Computed values

Task: estimate the DFT-r2SCAN result for Lu2Hf2TaAg3 in No. 129.
Answer: net magnetization 0.00 μ_B/atom

Task: estimate the DFT-r2SCAN result for YHg2 in No. 191.
Answer: net magnetization 0.08 μ_B/atom

Task: estimate the r2SCAN+rVV10 result for Cs2TeSe2 in No. 59.
Answer: net magnetization 0.00 μ_B/atom

Task: estimate the DFT-r2SCAN result for Th4Ge3 in No. 220.
Answer: net magnetization 0.00 μ_B/atom

Task: estimate the rev-vdW-DF2 result for LiLaSi in No. 129.
Answer: net magnetization 0.00 μ_B/atom

Task: estimate the DFT-r2SCAN result for SrAg2P2 in No. 139.
Answer: net magnetization 0.00 μ_B/atom

Task: estimate the DFT-r2SCAN result for ScCl3 in P63/mcm.
Answer: net magnetization 0.00 μ_B/atom

Task: estimate the DFT-r2SCAN result for MgTaN2 in No. 166.
Answer: net magnetization 0.00 μ_B/atom

Q: What does HSE06+D3 give for NbSe2Br2 in No. 12?
A: The net magnetization is 0.00 μ_B/atom.

Q: What does r2SCAN+rVV10 give for Sb2Si2O7 in No. 164?
A: The net magnetization is 0.00 μ_B/atom.

Task: estimate the DFT-r2SCAN result for TiRuRhIn in P4/mmm.
Answer: net magnetization 0.00 μ_B/atom

Task: estimate the DFT-r2SCAN result for Cs6Hf3AsF15 in No. 157.
Answer: net magnetization 0.00 μ_B/atom

Task: estimate the r2SCAN+rVV10 result for InPS4 in Pc.
Answer: net magnetization 0.00 μ_B/atom

Task: estimate the r2SCAN+rVV10 result for BaPdP2 in No. 63.
Answer: net magnetization 0.00 μ_B/atom

Task: estimate the r2SCAN+rVV10 result for SrCaAg2I6 in No. 148.
Answer: net magnetization 0.00 μ_B/atom

Q: What does optB86b-vdW give for NbSeCl in No. 186?
A: The net magnetization is 0.00 μ_B/atom.

Task: estimate the DFT-PBEsol result for Ba2RhO4 in I4/mmm.
Answer: net magnetization 0.00 μ_B/atom

Task: estimate the r2SCAN+rVV10 result for RaPtHgIn2 in No. 107.
Answer: net magnetization 0.00 μ_B/atom

Q: What does r2SCAN+rVV10 give for HfS2 in Pca21?
A: The net magnetization is 0.00 μ_B/atom.

Task: estimate the r2SCAN+rVV10 result for RbAuTe in No. 63.
Answer: net magnetization 0.00 μ_B/atom

Q: What does DFT-PBEsol give for Ca2HgN in No. 164?
A: The net magnetization is 0.00 μ_B/atom.

Experimentally, NdZn2 (Imma) has a saturation moment per atom of 0.607 μB (KHg2 type).
Q: What does DFT-r2SCAN give for NdZn2 in No. 74 (remark: 4f moments left out)?
A: The net magnetization is 0.00 μ_B/atom.

Task: estimate the DFT-r2SCAN result for Nb4W in Fmmm.
Answer: net magnetization 0.00 μ_B/atom

Experimentally, DyCo3B2 (P6/mmm) has a saturation moment per atom of 1.267 μB (5 K, SQUID magnetometry).
Task: estimate the DFT-r2SCAN result for DyCo3B2 in No. 191 (remark: 4f moments left out).
Answer: net magnetization 0.00 μ_B/atom